Calculated properties

| compound | space group | system | method | V/N [Å^3/atom] | expt. |
|---|---|---|---|---|---|
| Ir1 Pt1 Si2 Zr2 | Pmn2₁, #31 | - | PET-OMAD-S (machine-learned potential) | 15.9 | - |
| Cd3 S1 Se4 Zn2 | Imm2, #44 | - | r²SCAN | 25.6 | - |
| Co2 Ni2 Ru1 | R3̄m, #166 | - | PBEsol | 11.2 | - |
| Ba3SrTa2O9 | P-3m1 | - | OFR2 | 15.4 | Ba3SrTa2O9 (P63/mmc): volume = 16.34 Å³/atom (diffraction) |
| Al2 O6 Zn3 | R3m, #160 | - | PBEsol | 10.5 | - |
| Au7 Ge1 | Fm3̄m, #225 | - | MS-B86bl | 17.2 | - |
| Rh1 Ti1 Zr2 | P4/mmm, #123 | - | PET-OMat-S (machine-learned potential) | 18.9 | - |
| D03 Fe₃Ga | - | at 4 gigapascals | r²SCAN | 11.9 | Fe3Ga (Pm-3m) at ambient pressure: volume = 12.45 Å³/atom (diffraction) |